Computed values

## MgCd2Zn2O5 [I-4m2], -1.6% biaxial strain in the (001) plane
GGA-PBEsol results
V/N: 13 Å3/atom

## Co-Cu-Pd compound CoCu5Pd3 [Imm2, No. 44], at 20 GPa
r²SCAN results
remark: doubtful: the run may have ended in a false, metastable or unconverged electronic or spin state
magnetic moment per atom: 0.3 μ_B/atom

## GaAlTe2 (gallium aluminum telluride) [P-6m2, No. 187]
r2SCAN+rVV10 results
harmonic mean of the directional hole effective masses: 0.306 m₀

## Rh-Ni compound Rh3Ni7 [C2/m, No. 12], +2% biaxial strain in the (100) plane
GGA-PBEsol results
average DOS within approximately ±0.2 eV of the Fermi level: 1.697 states/eV per atom
spin polarisation in the vicinity of the Fermi level: -37.92 %
largest atomic spin magnetic moment: 0.696 Bohr magnetons
strain-induced change in total energy: 11.53 meV atom⁻¹
mean in-plane stress (negative in compression): 8.220 GPa

## Zr-Au compound ZrAu3 [Pmmn, No. 59], +3% biaxial strain in the (010) plane, other dimensions held
HSE results
computed band gap: 0.0 eV

## Nb-Ni-Bi compound Nb2NiBi [P21/m, No. 11], +1% biaxial strain in the (010) plane
HSE results
computed band gap: 0.0 eV

## Ir2CuAl4 [R-3m]
r²SCAN results
V/N: 15 Å3/atom

## Mn-Co-In compound MnCo2In [Fm-3m, No. 225]
MACE-MPA-0 (machine-learned potential) results
remark: without LO-TO splitting
top zone-centre optical mode: 221 cm^-1

## Tb3ZrP4 [Cmmm]
HSE results
computed band gap: 0.0 eV

## CaSeF [C2/m, No. 12]
PBEsol+D3 results
remark: doubtful
conduction-band effective mass: 0.69 m₀

## InBN2 [P3m1]
GGA-PBEsol results
remark: doubtful
mean electronic dielectric constant ε_∞: 8.082
static refractive index n(0) averaged over directions: 2.843

## HfNi4Zn2Ge [P4/mmm]
GGA-PBEsol results
formation energy per atom: -0.3 eV/atom

## Y-Co-Zn compound Y4Co3Zn [Pmm2, No. 25], -0.5% biaxial strain in the (010) plane
MACE-MPA-0 (machine-learned potential) results
strain-induced change in total energy: 0.183 meV atom⁻¹
mean in-plane stress (negative in compression): -0.278 GPa

## hexaindium heptasulfide [P21/m, No. 11], +1.6% uniaxial strain along [010]
r²SCAN results
unit-cell parameter a: 9.142 angstrom
unit-cell parameter b: 3.971 angstrom
cell length c: 17.27 angstrom
ρ: 4.948 g cm⁻³
mean nearest-neighbor separation: 2.603 angstrom
shortest bond length from In to its first coordination sphere: 2.520 angstrom
measured: In6S7 (P21/m): a = 9.088 Å (on the paper's own axes)

## Cu3FeSe2S2 [Cmm2, No. 35]
BEEF-vdW results
magnetic moment per atom: 0.4 μ_B/atom

## TiVCr2N4 (titanium vanadium chromium nitride) [Pmmm, No. 47], at 4 GPa
GGA-PBEsol results
remark: doubtful
average DOS within approximately ±0.2 eV of the Fermi level: 0.496 states/eV per atom
spin polarisation in the vicinity of the Fermi level: -11.18 %
largest atomic spin magnetic moment: 2.190 Bohr magnetons

## Nb-Ir compound NbIr2 [C2/m, No. 12], on the lattice of CrIr2
GGA-PBEsol results
average DOS within approximately ±0.2 eV of the Fermi level: 0.827 states/eV per atom
isotropic shear modulus μ (Hill approximation): 207.3 GPa
E_Hill: 552.7 GPa
Hill-averaged Poisson ratio: 0.333
longitudinal sound speed in the polycrystalline material: 6.416 km s⁻¹
shear sound speed (polycrystalline): 3.209 km s⁻¹

## CaMgPd2Si2 (calcium magnesium palladium silicide) [P-3m1, No. 164]
PET-OMAD-S (machine-learned potential) results
formation energy per atom: -0.7 eV/atom

## CdCoO2 (cadmium cobalt oxide) [P4/mmm, No. 123]
r²SCAN results
average DOS within approximately ±0.2 eV of the Fermi level: 0.219 states/eV per atom
average Fermi velocity: 1.982 10⁵ m/s
spin polarisation in the vicinity of the Fermi level: -90.01 %
isotropic shear modulus μ (Hill approximation): 61.21 GPa
E_Hill: 163.2 GPa
elastic stiffness coefficient c11: 281.3 GPa

## CaPbC2O6 [R-3]
DFT-LDA results
absorption edge at α = 10 μm⁻¹: 4.234 eV
R(589 nm): 11.14 %
real part of the complex refractive index at 589 nm: 2.002
extinction coefficient at 589 nm: 0.000
real part of the complex refractive index at 193 nm: 2.167
extinction coefficient at 193 nm: 0.889

## Mg4ZnSe2Te3 [Cm, No. 8]
revTPSS results
computed min. direct gap: 1.847 eV

## TaNb2MoC4 [P1], P1 order
PET-MAD-S 1.6 (machine-learned potential) results
V/N: 11 Å3/atom

## Mo3S2Te4 [P3m1], at 4.5 GPa
r2SCAN+D3(BJ) results
ΔV/V: -8.015 %

## ScTi3P2 (scandium titanium phosphide) [I4mm, No. 107]
GGA-PBEsol results
remark: without LO-TO splitting
top zone-centre optical mode: 387 cm^-1

## BeCu2GeS4 [Aem2, No. 39]
B3PW91 results
absorption edge at α = 10 μm⁻¹: 3.113 eV
R(589 nm): 22.07 %
real part of the complex refractive index at 589 nm: 2.772
extinction coefficient at 589 nm: 0.000
real part of the complex refractive index at 193 nm: 2.796
extinction coefficient at 193 nm: 1.089

## HfV2WO10 (hafnium vanadium tungsten oxide) [P4, No. 75], at 10 GPa
HSE results
computed band gap: 2.4 eV

## SnGe7 [P-4m2]
HSE results
remark: doubtful: it includes the strain energy of another functional's geometry
formation energy per atom: 0.0 eV/atom

## ZrW2VSi4 (zirconium tungsten vanadium silicide) [C2/m, No. 12]
PET-OMat-S (machine-learned potential) results
lowest optical-branch frequency at the BZ center (negative for an imaginary mode): -148.0 cm^-1

## Li2CuPS4 [Pc, No. 7]
GGA-PBEsol results
harmonic mean of the directional hole effective masses: 1.341 m₀

## Cr7Ge [Pm-3]
r²SCAN results
formation energy per atom: 0.3 eV/atom

## B2 NiHf [Pm-3m]
PBEsol+DMFT results
computed band gap: 0.0 eV

## Sr4Ru2CoNiSi4 [P1, No. 1]
r²SCAN results
V/N: 24 Å3/atom